Computed values

PBE0@PBE run on Ge2SiN4 (Cc, monoclinic), (010)-plane biaxial strain: -4.5% finished: calculated minimum direct band gap = 4.956 eV
DFT-PBEsol run on W3Nb2 (I4/mmm, tetragonal), same cell size and shape as W3Mo2 finished: average distance from each atom to its closest neighbor = 2.715 Å, mean bond length between the Nb site and its 8 nearest neighbours = 2.741 Å
DFT-PBEsol run on La2TiMnO6 (P4/mmm, tetragonal) finished: total magnetic moment per atom = 0.3 Bohr magnetons per atom
DFT-PBEsol run on MgCu3O4 (P3m1, trigonal) finished: density = 5.114 g/cc, average distance from each atom to its closest neighbor = 1.932 Å, length of lattice vector a = 3.175 Å, c lattice constant = 10.38 Å, mean bond length between the Cu site and its 4 nearest neighbours = 1.945 Å
DFT-PBE run on PbGe2SiO8 (C2), on the lattice of SnGe2SiO8 finished: calculated E_gap = 1.6 eV
optB88-vdW run on PtPbSeTe (P4/mmm, tetragonal) finished: atomic volume = 26 Å3/atom
DFT-PBE run on AlN (aluminum nitride) finished: atomic volume = 11 Å3/atom; vs experiment: volume = 10.43 Å³/atom (diffraction)
DFT-PBE run on Ba2SnNbO6 (P4/mmm, tetragonal) finished: atomic volume = 15 Å3/atom
DFT-PBE run on SnSiO4 (P21, monoclinic), under uniaxial strain of +1.5% in the [010] direction (remark: doubtful) finished: harmonic average of the effective mass of holes over crystal directions = 4.828 m_e
SevenNet-0 (machine-learned potential) run on Mg2SnBr6, freestanding sheet, in-plane strain: +3%, biaxial finished: E(ε) − E(0) = 7.975 meV per atom, average in-plane stress σ_2D (+ tensile, − compressive) = 0.844 N/m
rVV10 run on Ge2SSe (Pm) finished: calculated E_gap = 1.1 eV; vs experiment: Ge2SSe (alloy, Pnma): band gap = 1.28 eV (optical absorption)
DFT-PBEsol run on olivine magnesium orthosilicate, under uniaxial strain of -0.8% in the [100] direction finished: average electron effective mass = 0.41 m_e
MACE-MPA-0 (machine-learned potential) run on HfZrN2 (P-3m1, trigonal) (remark: without LO-TO splitting) finished: maximum zone-center phonon frequency (no LO-TO splitting) = 417 1/cm
MACE-MPA-0 (machine-learned potential) run on Sc3BBi (Pm-3m) finished: polycrystalline P-wave velocity = 4.791 km s⁻¹, transverse acoustic velocity v_T in polycrystalline form = 2.951 km s⁻¹, Debye temperature Θ_D from the average sound velocity = 354.3 K
DFT-PBE run on infinite-layer CaCuO2 finished: atomic volume = 12 Å3/atom
EAM (force field) run on CoNi2Cu (P2/m, monoclinic), under uniaxial strain of -2.4% in the [010] direction finished: E(ε) − E(0) = 4.720 meV per atom, tension-positive uniaxial stress = -5.866 GPa
DFT-PBEsol run on Ru5Pt3 (P-6m2), -1% biaxial strain in the (0001) plane finished: atomic volume = 14 Å3/atom
PET-MAD-S 1.6 (machine-learned potential) run on Hg6S5Se (P3m1, trigonal) finished: G_H = 13.11 GPa, aggregate Young's modulus Y (VRH) = 36.30 GPa, elastic constant C11 = 70.48 GPa, elastic constant C12 = 46.38 GPa, elastic constant C13 = 38.61 GPa, elastic constant C33 = 84.12 GPa
DFT-PBEsol run on cesium silver indium chloride double perovskite, (001)-plane biaxial strain: +3% finished: density = 4.019 g/cc, average distance from each atom to its closest neighbor = 2.759 Å, min. Cs–1NN distance = 3.685 Å, maximum first-shell bond length around cesium = 3.781 Å, strain perpendicular to the (001) plane = -2.443 %
PET-MAD-S 1.6 (machine-learned potential) run on RuSi (ruthenium monosilicide) (P213, cubic), same cell size and shape as CoSi (remark: without LO-TO splitting) finished: maximum zone-center phonon frequency (no LO-TO splitting) = 576 1/cm
DFT-PBEsol run on Fe2InO4 (R-3m, rhombohedral) finished: atomic volume = 12 Å3/atom
DFT-PBEsol run on MnFeNiO4 (Imma, orthorhombic), under 2.5 GPa pressure finished: total magnetic moment per atom = 0.1 Bohr magnetons per atom
DFT (LDA) run on In2AlPAs2 (I-4m2, tetragonal) finished: lowest zone-center optical phonon frequency (negative if imaginary) = 59.51 1/cm
DFT-PBEsol run on W2SSe3, freestanding sheet, uniaxially strained in-plane by +1.6%, normal to a shortest lattice vector finished: average electron effective mass = 0.37 m_e
WC run on Mg3ZnO4 (Cmmm, orthorhombic) finished: G_H = 111.9 GPa, aggregate Young's modulus Y (VRH) = 272.5 GPa, relative total energy (R-3m phase taken as zero) = -4.96 meV per atom
MACE-MPA-0 (machine-learned potential) run on CaCuOSe (Pmmm) finished: lowest zone-center optical phonon frequency (negative if imaginary) = -167.1 1/cm
DFT-PBEsol run on GaAlN2 (P3m1, trigonal) finished: lowest zone-center optical phonon frequency (negative if imaginary) = 181.4 1/cm, ⟨ε_∞⟩ = 5.129, long-wavelength refractive index n_∞ averaged over polarisation directions = 2.265, extraordinary minus ordinary refractive index = 0.038; vs experiment: Al0.5Ga0.5N (alloy, P63mc): electronic permittivity = 4.4 (film, in the basal plane, infrared ellipsometry)
GFN1-xTB (tight binding) run on fluorite-type cobalt disilicide (Fm-3m, cubic), under uniaxial strain of +1.2% in the [111] direction finished: lowest zone-center optical phonon frequency (negative if imaginary) = 301.9 1/cm
GLLB-SC run on GeSiO4 (Imm2, orthorhombic), under 5 GPa pressure finished: average electron effective mass = 0.69 m_e
rev-vdW-DF2 run on W2Mo2Se3Te5 (P3m1, trigonal), under uniaxial strain of -1% in the [0001] direction finished: E(ε) − E(0) = 0.461 meV per atom, tension-positive uniaxial stress = -0.530 GPa
PET-OMAD-S (machine-learned potential) run on GeSc2Se2Te2 (I-4m2, tetragonal) finished: atomic volume = 26 Å3/atom
DFT-PBE run on PbZnTe2 (R3m, rhombohedral) finished: density = 5.784 g/cc, average distance from each atom to its closest neighbor = 2.802 Å, length of lattice vector a = 4.443 Å, c lattice constant = 26.59 Å, mean bond length between the Pb site and its 4 nearest neighbours = 3.201 Å